Calculated properties

Formula, Symmetry, System, Functional, Remark, Computed smallest valence-to-conduction band gap at the same k-point [eV], observed
BeSO4, I-4, +1% biaxial strain in the (001) plane, HSE06@PBE, -, 9.149, -
hexagonal BN (boron nitride), "P-6m2, no. 187", at 1.5 GPa, r²SCAN+rVV10, -, 5.038, "BN (hexagonal (h-BN), P63/mmc): smallest direct gap = 6.45 eV (film, doped, 300 K, photocurrent excitation spectroscopy)"
tetragonal BaAgTeF, "P4/nmm, no. 129", -, HSE06@PBE, -, 2.564, -
HfSiC2, P3m1, at 4 GPa, HSE06@PBE, -, 2.088, -
wurtzite aluminum nitride, "P6₃mc, no. 186", -, PBE0, -, 6.274, "band gap = 6.2 eV (adamantine, 300 K)"
rhombohedral BaHgO₂, "R-3m, no. 166", -, r²SCANh, -, 3.773, -
tetragonal B₃N₂As, "I-4m2, no. 119", +0.8% biaxial strain in the (001) plane, HSE06, -, 1.950, -
tetragonal Na₂HgO₂, "I4/mmm, no. 139", at 7.5 GPa, HSE06@PBE, -, 2.903, -
stishovite (silica), -, at 8 GPa, GW (G0W0@PBE), -, 8.416, "SiO2 (P42/mnm) at ambient pressure: optical gap = 8.75 eV (single crystal, 290 K, optical absorption threshold)"
cubic diamond (carbon), -, at 16 GPa, GW (G0W0@PBE), -, 7.486, C (Fd-3m) at ambient pressure: smallest direct gap = 7.3 eV (ultraviolet reflectance with Kramers-Kronig analysis)
trigonal ordered ZnS₀.₅Te₀.₅, "P3m1, no. 156", -, HSE06@PBE, -, 1.071, -
tetragonal KLiSe, "P4/nmm, no. 129", -, GW (G0W0@PBEsol), -, 4.121, -
rock-salt BaS, Fm-3m, -1% biaxial strain in the (001) plane, r²SCAN+D3(BJ), -, 2.571, "unstrained BaS (NaCl type, Fm-3m): smallest direct gap = 3.94 eV (single crystal, 2 K, direct gap at X point)"
Nowotny–Juza LiMgAs, -, at 5 GPa, LDA, -, 2.132, -
Rb2PdC2, P-3m1, on the lattice of K2PdC2, GLLB-SC, -, 3.568, "unstrained Rb2PdC2 (P-3m1): smallest direct gap = 2.77 eV (powder, diffuse reflectance)"
half-Heusler LuNiBi, "F-43m, no. 216", -, HSE06, -, 0.953, -
orthorhombic Sc₂GaN₃, "Immm, no. 71", -, AM05, -, 1.673, -
tetragonal GaAl₂P₂As, "I-4m2, no. 119", -, HSE06@PBE, -, 2.461, -
hexagonal diamond silicon, -, at 8 GPa, GW (G0W0@PBE), -, 1.852, Si (Fd-3m) at ambient pressure: smallest direct gap = 3.37 eV (298 K)
cubic LiI (lithium iodide), "Fm-3m, no. 225", -, HSE06, -, 5.716, band gap = 5.9 eV
trigonal CaAlSiH, "P3m1, no. 156", -, LDA, doubtful: the gap is so narrow that the bands may be crossed or inverted, 0.964, -
trigonal SrGaSnH, "P3m1, no. 156", "+1.6% biaxial strain in the (0001) plane, other dimensions held", GGA-PBE, -, 0.196, -
wurtzite GaN, P63mc, -, HSE06@PBE, -, 3.198, band gap = 3.42 eV (wurtzite)
antifluorite lithium sulfide, -, "+3% biaxial strain in the (110) plane, other dimensions held", GW (G0W0@PBE), -, 5.689, -
zinc blende gallium arsenide, "F-43m, no. 216", at 6 GPa, GW (G0W0@LDA), -, 1.638, "GaAs (zincblende, F-43m) at ambient pressure: band gap = 1.4 eV"
double perovskite Cs₂NaYBr₆, -, -, LDA, -, 4.152, -
trigonal GaBNP, "P3m1, no. 156", -1.5% biaxial strain in the (0001) plane, HSE06@PBE, -, 1.404, -
trigonal AlBAs₂, "P3m1, no. 156", -, HSEsol, -, 1.118, -
antifluorite lithium selenide, -, at 4 GPa, r²SCAN+SOC, -, 4.415, -
zinc blende ZnSe, "F-43m, no. 216", -, LDA, -, 1.291, band gap = 2.7 eV (bulk)
sinoite (disilicon dinitride oxide), -, at 3 GPa, PBE0, -, 7.505, -
wurtzite zinc sulfide, -, +1.6% biaxial strain in the (0001) plane, GW (G0W0@PBE), -, 3.386, "unstrained ZnS (2H, P63mc): band gap = 3.91 eV (2 K, gap at Gamma)"